Computed values

Calculations on NbCl₅ (P6₃/mmc) with r2SCAN+D3(BJ) (remark: doubtful) yield a reciprocal of the direction-averaged inverse hole effective mass of 4.338 mₑ. Calculations on SnAg₂MgTe₄ (Ama2) with SCAN (remark: doubtful: it includes the strain energy of another functional's geometry) yield a ΔE relative to the I-4 configuration of 3.809 meV atom⁻¹. With optB86b-vdW, we obtain for Co₂B (I4/mcm) (-1% uniaxial strain along [110]) a density of states within about 0.2 eV of the Fermi energy of 1.044 states/eV per atom, a spin polarization P close to the Fermi level of -49.02 % and a largest atomic spin magnetic moment of 0.902 μ_B. Experimentally, unstrained Co2B (I4/mcm) has an ordered moment of 0.81 μB (single crystal, for Co, magnetometry). With PET-OMat-S (machine-learned potential), we obtain for Fe2Pd3Ni3 (Pm) (remark: without LO-TO splitting) an ω_max(Γ) of 274 cm^-1. Calculations on MoP (P6₃/mmc) with DFT (LDA) yield a density of states within about 0.2 eV of the Fermi energy of 0.412 states/eV per atom and an average Fermi velocity of 6.091 10⁵ m/s. Calculations on AlGa₄PN₆ (R3) with DFT-r2SCAN yield a reciprocal of the direction-averaged inverse hole effective mass of 1.243 mₑ, a Hill shear modulus of 49.23 GPa, an E_Hill of 135.4 GPa, a C11 of 304.9 GPa and a C12 of 128.9 GPa. Calculations on Cs2HgSe2 (C2/m) (-1.2% biaxial strain in the (001) plane) with WC yield a CBM effective mass of 0.36 mₑ. With mBEEF, we obtain for Mn₄NbTi₃ (Fmmm) (remark: doubtful: it includes the strain energy of another functional's geometry) an enthalpy of formation of -0.08 eV/atom. With DFT-HSE06, we obtain for MoTa₃N₂ (P3m1) (+3% biaxial strain in the (0001) plane) a computed band gap of 0.00 eV. Calculations on CH₃F (P2₁/c) (at 2 GPa) with evGW0@r2SCAN (remark: doubtful: the cells may differ in a second way, such as a distortion that only some of them made, so their differences needn't come from the stated change) yield a computed minimum direct band gap of 12.00 eV. Calculations on Ge₅SnSe₄Te₂ (Pmm2) with rMS-RPBEl yield a density of states within about 0.4 eV of the Fermi energy of 0.316 states/eV per atom. Calculations on C₈H₁₂P₄ (P-1) with SCAN+rVV10 (remark: doubtful) yield a CBM effective mass of 2.32 mₑ. With HSE03, we obtain for NbW5Mo (Fmm2) (+1% biaxial strain in the (010) plane) a density of states within about 0.2 eV of the Fermi energy of 0.354 states/eV per atom. Calculations on C₂H₆Hg (P2₁/c) with rVV10 yield a CBM effective mass of 0.88 mₑ. Calculations on TaZrHfS₆ (P3m1) (at 2 GPa) with DFT-PBEsol yield a density of states within about 0.2 eV of the Fermi energy of 0.282 states/eV per atom. With PET-OMat-S+D3(BJ) (machine-learned potential), we obtain for TiK₂Br₆ (I4/m) a lowest ω_opt(Γ) (< 0 if imaginary) of 24.86 cm^-1. With DFT-HSE06, we obtain for K₄Au₂PBi (Amm2) (+1% uniaxial strain along [100]) a cell length a of 6.729 Å, a b-axis lattice constant of 10.35 Å, a lattice parameter c of 7.577 Å, a mass density of 4.973 g/cm3, an avg. NN distance rNN of 2.953 Å and a distance from potassium to the closest atom in its first coordination shell of 3.423 Å. With MS1, we obtain for Rh5Co (P4/mmm) (-3% uniaxial strain along [001]) a density of states within about 0.4 eV of the Fermi energy of 1.219 states/eV per atom and a largest atomic spin magnetic moment of 2.037 μ_B. With DFT-r2SCAN, we obtain for BaCuZn2 (Cmcm) a volume of 22.7 Å^3/atom. With MS-B86bl, we obtain for Fe₃Rh (Pmmn) a density of states within about 0.2 eV of the Fermi energy of 1.597 states/eV per atom, a spin polarization P close to the Fermi level of -8.11 % and a largest atomic spin magnetic moment of 2.540 μ_B. With DFT-PBEsol, we obtain for Al₂InSb₃ (Imm2) a volume of 31.0 Å^3/atom. Calculations on Ni₂PtTa (P4/mmm) with SevenNet-l3i5 (machine-learned potential) yield a Hill shear modulus of 55.98 GPa, an E_Hill of 155.0 GPa, a C11 of 327.0 GPa, a C12 of 187.0 GPa, a C13 of 193.0 GPa and a C33 of 243.4 GPa. Calculations on ZnAu₂PdY₄ (R-3m) with DFT-r2SCAN yield a mass density of 8.483 g/cm3, an avg. NN distance rNN of 3.039 Å, a cell length a of 5.034 Å, a lattice parameter c of 24.65 Å and an avg. NN distance at the Au site (14 neighbors) of 3.290 Å. With PET-MAD-S 1.6 (machine-learned potential), we obtain for Al₃In₄Sb₂As₅ (R3m) a C44 of 24.45 GPa, a VRH Poisson's ratio of 0.294, a Vickers hardness (empirical model) of 4.053 GPa, a longitudinal sound velocity vl (polycrystalline) of 4.313 km s⁻¹, a transverse wave speed cT in a polycrystalline solid of 2.330 km s⁻¹ and a θD from the mean sound velocity of 255.6 K.